DFT results

FeNi in Pm-3m, no. 221; MEAM (force field); cell volume per atom 12 Å^3/atom; vs measured: FeNi (P4/mmm): volume 11.49 Å³/atom (diffraction)
RuCuZn2 in P42/mmc; DFT (r2SCAN); cell volume per atom 13 Å^3/atom
RuCo2NiPtAl5 in Amm2; MACE-MPA-0 (machine-learned potential); cell volume per atom 13 Å^3/atom
NbTe2 in Fmm2, no. 42; SCAN+rVV10; cell volume per atom 27 Å^3/atom; vs measured: NbTe2 (C2/m): volume 26.20 Å³/atom (diffraction)
Pb2SnZr3O9 in P4/mmm; MACE-MPA-0 (machine-learned potential); cell volume per atom 15 Å^3/atom
CdCu2O3 in Cmmm; DFT (PBEsol); cell volume per atom 12 Å^3/atom
Hf2NbGe2 in P4/mbm, no. 127; DFT (PBEsol); cell volume per atom 18 Å^3/atom
Ca2ScAgS4 in P2/m, +2.4% uniaxial strain along [100]; DFT (PBEsol); cell volume per atom 21 Å^3/atom